Calculated properties

| compound | symmetry | system | theory | remark | theoretical band-gap energy [eV] | lab value |
|---|---|---|---|---|---|---|
| NiAs-type MgTe | P63/mmc | +0.5% uniaxial strain along [1-100] | GGA-PBEsol | - | 0.81 | unstrained MgTe (F-43m): band gap 3.6 eV |
| AlAuMg2Te4 | I-42m, no. 121 | in the unit cell of Mg2AgAlTe4 | HSE | - | 1.96 | - |
| pyrite-type O2Pb | - | uniaxial strain ε = +2% along [111] | HSE | - | 0.00 | unstrained O2Pb (β, P42/mnm): optical gap 1.7 eV |
| InNNi2Sc | P4/mmm, no. 123 | - | PBEsol+DMFT | - | 0.00 | - |
| As4N3NaO6 | P6/mmm, no. 191 | - | HSE06+D3(BJ) | - | 4.25 | - |
| C4H20B4Cl2N2O6 | P-1 | - | HSE06+D3 | - | 5.42 | - |
| ordered Ba1.5Sr0.5SnO3 | P-3m1, no. 164 | - | r2SCAN+rVV10 | - | 2.24 | - |
| Ag2AuCoIn2 | P-4m2, no. 115 | in the unit cell of CoPd2AuIn2 | HSE | - | 0.00 | - |
| Ba4BiO6 | R-3c | +2.4% biaxial strain in the (10-10) plane | HSE | - | 0.00 | - |
| urea phase IV (CH4N2O) | - | at p = 0.5 GPa | HSE06+D3(BJ) | doubtful: it relaxed to a cell whose proportions differ from the given one's by over 8% | 7.04 | - |
| Al2Nb5W | P-4m2, no. 115 | - | HSEsol | - | 0.00 | - |
| ordered GaTe0.25Se0.75 | Cm, no. 8 | uniaxially strained by +2.4% along [010], zero transverse strain | SCAN | - | 0.84 | - |
| AlNi6Tl3Y2 | C2/m, no. 12 | (100)-plane biaxial strain: +1% | r²SCAN | - | 0.00 | - |
| YScTl2Se4 | P2/m | - | rSCAN | - | 1.04 | - |
| Si2BiO3 | Cmcm | - | HSE | - | 0.00 | - |
| Rh2CoSb | I4/mmm | - | HSE | - | 0.00 | - |